DFT results

OFR2 run on tetragonal MgCdSc3Ag (I4/mmm) finished: volume = 21 Å³/atom
vdW-DF-cx run on delafossite PtCoO2, lutetium dopant on a platinum site, 1 in 7 (remark: doubtful: it includes the strain energy of another functional's geometry) finished: substitution energy = -4.0 eV
r²SCAN run on Pd4Cu3Sn2 (C2/m), neutral Sn vacancy, 36-atom cell, from the pure elements (remark: doubtful) finished: defect formation energy = 2.1 eV
HISS run on rhombohedral PdPt2Sb2 (R-3m), gallium dopant on an antimony site, 1 in 14 finished: density of states within about 0.4 eV of the Fermi level = 0.288 states/eV per atom
PET-OMat-S (machine-learned potential) run on L12 ScRh3 finished: volume = 15 Å³/atom; vs experiment: volume = 14.81 Å³/atom (diffraction)
r2SCAN+D3(BJ) run on orthorhombic MoSSe (Pnnm) finished: hole mass (harmonic mean over directions) = 0.833 m_e
PBEsol run on BaSr2CrF8 (P-1) finished: largest spin moment on one atom = 3.167 μB
rev-vdW-DF2 run on monoclinic CuZnGaSe3 (Cm), indium dopant on a zinc site, 1 in 6 finished: calculated gap between filled and empty levels = 0.000 eV
HISS run on tetragonal ScZrGe(001) slab (P4/nmm), 7.5 Å film finished: calculated band gap = 0.0 eV
r²SCAN run on tetragonal Mn2Co4Ga2C(101) slab (I4/mmm), 16.8 Å film (remark: doubtful) finished: surface energy = 2.0 J/m2
PBEsol run on LaRhIn (P-62m), (10-10) surface, 13.1 Å film finished: density of states within about 0.2 eV of the Fermi level = 0.739 states/eV per atom
r²SCAN run on tetragonal WNi2Cu(110) slab (P4/mmm), 7.5 Å film finished: mean distance to the nearest neighbour = 2.469 Å, distance between the film's outermost nuclei = 5.570 Å, shortest distance between two atoms = 2.434 Å